DFT (PBEsol) run on Pd₅CuAs (P4/mmm, No. 123) finished: second-order elastic constant C33 = 228.9 GPa, second-order elastic constant C44 = 74.84 GPa, Poisson's ratio ν_H in the Hill approximation = 0.352, polycrystalline longitudinal sound velocity = 4.911 km s⁻¹, polycrystalline transverse sound velocity = 2.346 km s⁻¹, Debye temperature from elastic constants = 319.5 K
PBE0+SOC run on Sr4N2HI (R-3m) finished: second-order elastic constant C33 = 69.74 GPa, second-order elastic constant C44 = 23.49 GPa, Poisson's ratio ν_H in the Hill approximation = 0.231, polycrystalline longitudinal sound velocity = 4.272 km s⁻¹, polycrystalline transverse sound velocity = 2.528 km s⁻¹, Debye temperature from elastic constants = 291.9 K
DFT (PBEsol) run on GaZrSc₂C (P4/mmm, No. 123) finished: second-order elastic constant C33 = 312.9 GPa, second-order elastic constant C44 = 80.24 GPa, direction-averaged ω_p = 3.149 eV, Drude plasma frequency for light polarized in the basal plane = 2.867 eV, unscreened plasma frequency along c = 3.647 eV, orientation-averaged ρλ product = 20.57 10⁻¹⁶ Ω m²
DFT (PBEsol) run on Ga₂PtRhTi₂ (P6̄m2, No. 187) finished: second-order elastic constant C33 = 240.2 GPa, second-order elastic constant C44 = 25.78 GPa, Poisson's ratio ν_H in the Hill approximation = 0.371, polycrystalline longitudinal sound velocity = 4.934 km s⁻¹, polycrystalline transverse sound velocity = 2.236 km s⁻¹, Debye temperature from elastic constants = 307.4 K
DFT (LDA) run on PtKRbH₂ (R3m, No. 160) finished: second-order elastic constant C33 = 33.97 GPa, second-order elastic constant C44 = 5.65 GPa, Poisson's ratio ν_H in the Hill approximation = 0.347, polycrystalline longitudinal sound velocity = 2.479 km s⁻¹, polycrystalline transverse sound velocity = 1.199 km s⁻¹, Debye temperature from elastic constants = 138.6 K
hybrid DFT (HSE06) run on La2RhNiB2N2 (P-4m2) finished: second-order elastic constant C33 = 299.7 GPa, second-order elastic constant C44 = 74.44 GPa, Poisson's ratio ν_H in the Hill approximation = 0.291, polycrystalline longitudinal sound velocity = 6.047 km s⁻¹, polycrystalline transverse sound velocity = 3.280 km s⁻¹, Debye temperature from elastic constants = 459.6 K
DFT (PBEsol) run on InCu₂CaS₄ (I4̄2m, No. 121) finished: second-order elastic constant C33 = 69.04 GPa, second-order elastic constant C44 = 18.87 GPa, Poisson's ratio ν_H in the Hill approximation = 0.342, polycrystalline longitudinal sound velocity = 4.710 km s⁻¹, polycrystalline transverse sound velocity = 2.308 km s⁻¹, Debye temperature from elastic constants = 288.2 K
DFT (PBEsol) run on IrHfCa (P4/nmm, No. 129) finished: second-order elastic constant C33 = 81.58 GPa, second-order elastic constant C44 = 11.41 GPa, direction-averaged ω_p = 3.121 eV, Drude plasma frequency for light polarized in the basal plane = 3.559 eV, unscreened plasma frequency along c = 1.970 eV, orientation-averaged ρλ product = 16.38 10⁻¹⁶ Ω m²
DFT (PBEsol) run on Ta7Pt (I4/mmm) finished: second-order elastic constant C33 = 311.6 GPa, second-order elastic constant C44 = 99.89 GPa, Poisson's ratio ν_H in the Hill approximation = 0.328, polycrystalline longitudinal sound velocity = 4.398 km s⁻¹, polycrystalline transverse sound velocity = 2.226 km s⁻¹, Debye temperature from elastic constants = 287.9 K
DFT (PBEsol) run on AlB2-type TiB2 (P6/mmm) finished: second-order elastic constant C33 = 477.3 GPa, second-order elastic constant C44 = 275.9 GPa, ω_max(Γ) of the simulation cell = 904.0 cm^-1, Poisson's ratio ν_H in the Hill approximation = 0.119, polycrystalline longitudinal sound velocity = 11.69 km s⁻¹, polycrystalline transverse sound velocity = 7.691 km s⁻¹ [observed: C33 462 GPa (hexagonal), C44 263.2 GPa (single crystal, 300 K, rectangular parallelepiped resonance), Poisson's ratio 0.11 (ceramic, hot pressed), longitudinal speed of sound 11.3 km/s (ceramic, ultrasonic velocity), transverse speed of sound 7431 m/s, or 7.431 km/s (ceramic)]
DFT (PBEsol) run on ZnCuMg₆ (I4/mmm, No. 139) finished: second-order elastic constant C33 = 48.42 GPa, second-order elastic constant C44 = 34.08 GPa, Poisson's ratio ν_H in the Hill approximation = 0.324, polycrystalline longitudinal sound velocity = 4.891 km s⁻¹, polycrystalline transverse sound velocity = 2.497 km s⁻¹, Debye temperature from elastic constants = 310.5 K
DFT (r2SCAN) run on TaAlBa₂O₆ (P4/mmm, No. 123) finished: second-order elastic constant C33 = 241.6 GPa, second-order elastic constant C44 = 133.1 GPa, Poisson's ratio ν_H in the Hill approximation = 0.225, polycrystalline longitudinal sound velocity = 6.661 km s⁻¹, polycrystalline transverse sound velocity = 3.968 km s⁻¹, Debye temperature from elastic constants = 558.1 K
DFT (PBEsol) run on Nb₂Ta₅ (R3̄m, No. 166) finished: second-order elastic constant C33 = 278.1 GPa, second-order elastic constant C44 = 61.73 GPa, Poisson's ratio ν_H in the Hill approximation = 0.362, polycrystalline longitudinal sound velocity = 4.378 km s⁻¹, polycrystalline transverse sound velocity = 2.038 km s⁻¹, Debye temperature from elastic constants = 262.6 K
WC run on CdK₂Cl₂Br₂ (I4/mmm, No. 139) finished: second-order elastic constant C33 = 34.15 GPa, second-order elastic constant C44 = 3.93 GPa, Poisson's ratio ν_H in the Hill approximation = 0.328, polycrystalline longitudinal sound velocity = 3.069 km s⁻¹, polycrystalline transverse sound velocity = 1.554 km s⁻¹, Debye temperature from elastic constants = 163.9 K
DFT (PBEsol) run on KAuS2 (P4/mbm) finished: second-order elastic constant C33 = 115.4 GPa, second-order elastic constant C44 = 7.68 GPa, ω_max(Γ) of the simulation cell = 328.2 cm^-1, Poisson's ratio ν_H in the Hill approximation = 0.294, polycrystalline longitudinal sound velocity = 2.942 km s⁻¹, polycrystalline transverse sound velocity = 1.588 km s⁻¹
DFT (r2SCAN) run on Ga₂MgSe₄ (P4̄2m, No. 111) finished: second-order elastic constant C33 = 59.53 GPa, second-order elastic constant C44 = 25.65 GPa, Poisson's ratio ν_H in the Hill approximation = 0.281, polycrystalline longitudinal sound velocity = 4.061 km s⁻¹, polycrystalline transverse sound velocity = 2.242 km s⁻¹, Debye temperature from elastic constants = 253.2 K